Within GGA-PBE, LiPt2Sn [No. 194] (biaxial ε∥ = -0.75%, (0001) plane) is found to have a strain energy of 1.404 meV/atom and an average in-plane stress (tensile positive) of -1.512 GPa.

Ba2ZrVS6 [No. 164] (biaxial ε∥ = -0.75%, (11-20) plane) was studied in GGA-PBE, where its total magnetic moment per atom equals 0.05 μ_B/atom.

Within GFN1-xTB (tight binding), ordered AlP0.5As0.5 [No. 160] is found to have a c44 of 29.42 GPa, a Hill-averaged Poisson ratio of 0.290, a Vickers hardness (empirical model) of 5.071 GPa, a polycrystalline P-wave velocity of 6.056 km s⁻¹, a vt (polycrystal) of 3.294 km s⁻¹ and a θD from elastic constants of 393.8 K.

Within MACE-MPA-0 (machine-learned potential), ZrCrN2 [No. 123] is found to have a Hill-averaged shear modulus GH of 100.8 GPa, a VRH Young's modulus of 261.9 GPa, a c11 of 372.1 GPa, a c12 of 170.7 GPa, a c13 of 115.1 GPa and a c33 of 413.4 GPa.

Within MACE-MPA-0 (machine-learned potential), TiMoCN [R3m] (remark: without LO-TO splitting) is found to have a highest-frequency Γ mode without LO–TO splitting of 543 cm-1.

CaAu2Cd [No. 225] was studied in optB88-vdW, where its bulk modulus equals 68 GPa.

Within PBE+rVV10L, CdSnSb2 [No. 156] (+3% [0001] uniaxial strain) is found to have a volume per atom of 36.2 Å³/atom.

Within GGA-PBEsol, GaFeO3 [R-3] is found to have a maximum local spin moment of 3.854 Bohr magnetons. In the lab, GaFeO3 (Pna21) shows an ordered moment of 3.9 μB (for Fe, Fe1 site).

Within GGA-PBE, M'-type YTaO4 is found to have a ΔHf of -3.29 eV atom⁻¹. Experiment gives it a formation enthalpy of -2067 kJ/mol (M' monoclinic, powder, 298 K, oxide melt solution calorimetry with literature oxide enthalpies).

AgCo4InS8 [No. 216] (at p = 4 GPa) was studied in GGA-PBE, where its calculated band gap Eg equals 0.55 eV.

BHfN2Cl [No. 119] was studied in GW (G0W0 from PBE), where its calculated band gap Eg equals 4.15 eV.

ordered Hf0.5Zr0.5NbO4 [No. 10] was studied in MACE-MPA-0 (machine-learned potential), where its ΔHf equals -2.99 eV atom⁻¹.

Within r²SCAN, cubic perovskite NaTaO3 is found to have a volume per atom of 12.3 Å³/atom. Experiment gives it a volume of 12.15 Å³/atom (diffraction).

Within rev-vdW-DF2, ordered MoS1.5Se0.5 [No. 156] (+3% [1-100] uniaxial strain) is found to have a strain energy of 9.560 meV/atom and a uniaxial tensile stress (negative in compression) of 5.359 GPa.

Within MACE-MPA-0+D3(BJ) (machine-learned potential), Pb2HfSnO6 [No. 38] (remark: without LO-TO splitting) is found to have a highest-frequency Γ mode without LO–TO splitting of 744 cm-1.

Fe2PtNi [No. 47] was studied in revPBE, where its total magnetic moment per atom equals 1.60 μ_B/atom.

La2O2Se [No. 164] was studied in GW (G0W0 from PBE), where its calculated lowest direct band-gap energy E_dir equals 4.326 eV.

ordered InSe0.75S0.25 [No. 8] (biaxial ε∥ = +1.5%, (100) plane) was studied in PBE+D3(BJ) (remark: doubtful: the gap is so narrow that the bands may be crossed or inverted), where its calculated band gap Eg equals 0.11 eV.

ZrOS [P213] (+2.25% biaxial strain in the (001) plane, other dimensions held) was studied in PW91, where its calculated band gap Eg equals 2.34 eV.

Within PET-OMat-S (machine-learned potential), a sheet of Hf3TiSe8 (+1% uniaxial strain in its plane, at right angles to a shortest lattice vector, other dimensions held) is found to have a strain energy of 0.866 meV/atom and a uniaxial stress (tension positive) of 0.660 N/m.

CoFe [No. 164] was studied in EAM (force field), where its volume per atom equals 11.3 Å³/atom. Measurements on CoFe (Pm-3m) find a volume of 11.66 Å³/atom (diffraction).

Y7AlN8 [No. 8] was studied in MACE-MPA-0+D3(BJ) (machine-learned potential), where its minimum optical phonon frequency ω_min at the Γ point (imaginary modes negative) equals 69.73 cm-1.

Cs2LiInI6 [P4/mmm] was studied in MACE-MPA-0 (machine-learned potential), where its c44 equals 3.45 GPa.

Within PBE+D3(BJ), NbWS2Se2 [No. 187] (at p = 1 GPa) is found to have a cell parameter a of 3.262 Å, a unit cell dimension c of 12.25 Å, a D_calc of 7.341 g/cm³, an average distance from each atom to its closest neighbor of 2.495 Å, a shortest center-to-vertex distance in the S coordination polyhedron of 2.430 Å and a d_max from S to its first coordination shell of 2.430 Å.

MgCdTe2 [P-4m2] was studied in GGA-PBEsol, where its cell parameter a equals 4.582 Å, its unit cell dimension c equals 6.437 Å, its D_calc equals 4.814 g/cm³ and its average distance from each atom to its closest neighbor equals 2.793 Å.

Within GGA-PBE, Sc5Al2N7 [No. 166] is found to have a cell parameter a of 3.119 Å, a unit cell dimension c of 53.15 Å, a D_calc of 4.193 g/cm³, an average distance from each atom to its closest neighbor of 2.187 Å, a shortest center-to-vertex distance in the Sc coordination polyhedron of 2.231 Å and a d_max from Sc to its first coordination shell of 2.233 Å.

Within LDA, SiGe [P-3m1] (remark: doubtful: the gap is so narrow that the bands may be crossed or inverted) is found to have a calculated band gap Eg of 0.02 eV. In the lab, Si0.5Ge0.5 (alloy, amorphous) shows an optical gap of 1.43 eV (film, hydrogenated a-Si,Ge:H, about 50 at.% Ge, magnetron sputtered, Tauc plot).

Within LDA, BaPd5 [No. 191] (shear strain of +2.25% between the [11-20] and [1-100] directions) is found to have a calculated band gap Eg of 0.00 eV.

Within revPBE, ordered PbZr0.5Ti0.5O3 [No. 99] is found to have a calculated band gap Eg of 1.87 eV.

Within GGA-PBEsol, NiPd2In [No. 216] is found to have a density of electronic states g(E) within roughly 0.2 eV on either side of the Fermi level of 0.527 states/eV per atom and a Fermi velocity averaged over the Fermi surface of 5.082 10⁵ m/s.

Be3MgS3Se [No. 160] was studied in GGA-PBEsol, where its volume per atom equals 16.7 Å³/atom.

Within GGA-PBE, Li3Ge [No. 225] is found to have a density of electronic states g(E) within roughly 0.2 eV on either side of the Fermi level of 0.334 states/eV per atom and a Fermi velocity averaged over the Fermi surface of 7.522 10⁵ m/s.